Simulation summary

Sn3SeTeS in C2
functional: HSE06 hybrid DFT
remark: doubtful: the cells may differ in a second way, such as a distortion that only some of them made, so their differences needn't come from the stated change
volume: 28.4 Å³/atom

Mg2PtPd in P4/mmm
functional: HSEsol
density of states within about 0.2 eV of the Fermi level: 0.178 states/eV per atom
mean Fermi velocity: 13.34 10⁵ m/s

elpasolite CABB, +0.5% biaxial strain in the (001) plane
functional: DFT (PBEsol)
energy relative to the unstrained cell: 0.233 meV/atom
mean in-plane stress, positive in tension: 0.239 GPa

arsenic monoselenide in R$\bar{3}$m
functional: vdW-DF3-opt2
density of states within about 0.4 eV of the Fermi level: 0.604 states/eV per atom

tetragonal diplatinum silicide, +2% uniaxial strain along [001]
functional: DFT (PBEsol)
lowest optical phonon at the zone centre (negative if imaginary): 125.0 cm⁻¹
resistivity from phonons at 300 K (in the basal plane): 4.721 μΩ cm
resistivity from phonons at 300 K (along c): 3.404 μΩ cm
electron-phonon coupling constant λ: 0.243
electrons' mean free path at 300 K: 34.34 nm
expt.: Pt2Si (I4/mmm): resistivity = 35.2 μΩ cm (film, 295 K, four-point probe)

LaPt3Al2 in P6/mmm, +6.75% shear strain between [0001] and [11-20]
functional: HSE06 hybrid DFT
density of states within about 0.2 eV of the Fermi level: 0.300 states/eV per atom
energy relative to the unstrained cell: 19.45 meV/atom
shear stress: 5.024 GPa

LiZrPdGa in F$\bar{4}$3m
functional: DFT (PBEsol)
mean electron mass: 1.16 m_e

InGaAl2P4 (indium gallium aluminum phosphide) in Amm2, (001) biaxial strain, ε = -0.5%
functional: WC
calculated smallest direct gap: 1.327 eV